Within PW91, NiCoIn in P63/mmc, #194 is found to have a net moment of 0.3 μB/atom. Within r²SCAN, Hg2CrOF5 in P31 is found to have a net moment of 0.3 μB/atom. WCrN2 in P3m1 was studied in GGA-PBE, where its net moment equals 0.4 μB/atom. Mn6ZnSnC2 in P4/mmm, #123 ([100] axis strained uniaxially by +1.2%) was studied in GGA-PBEsol, where its net moment equals 0.8 μB/atom. As measured, unstrained MnSn0.166667Zn0.166667C0.333333 (alloy, Pm-3m) has a saturation moment per atom of 0.192 μB (1.8 K, isothermal magnetization M(H)). CdV2SnO6 in R3, #146 was studied in GGA-PBEsol, where its net moment equals 0.2 μB/atom. Within AM05, Fe3Au3O8 in R32 is found to have a net moment of 0.6 μB/atom. Within r²SCAN, ErAgOS in I-4m2, #119 is found to have a net moment of 0.7 μB/atom. Within PBE+U, BiInCr2O6 in R3, #146 is found to have a net moment of 0.6 μB/atom. Within GGA-PBE, Fe2Co4InSi in R-3m, #166 (under biaxial strain of +2% in the (0001) plane) is found to have a net moment of 1.4 μB/atom. Gd3Pd7P4 in C2/m was studied in PBE+U, where its net moment equals 0.0 μB/atom. CsFeSiO4 in Pna21 was studied in PBE+U, where its net moment equals 0.0 μB/atom. CoPd3Ni2 in Amm2, #38 (under biaxial strain of +1% in the (001) plane) was studied in GGA-PBE, where its net moment equals 0.7 μB/atom. CoAu2Cu in C2/m, #12 (under 12 GPa pressure) was studied in SCAN, where its net moment equals 0.5 μB/atom. Within GGA-PBE, K2NiZrO4 in F-43m, #216 is found to have a net moment of 0.3 μB/atom. Heusler MnPd2Ge was studied in WC, where its net moment equals 1.0 μB/atom. Experiment gives it a saturation moment per atom of 0.8 μB (L21, spontaneous magnetisation at 4.2 or 5 K). VSnSe4 in P-3m1, #164 (constrained to the VSnS4 lattice) was studied in PBE+D3(BJ), where its net moment equals 0.2 μB/atom.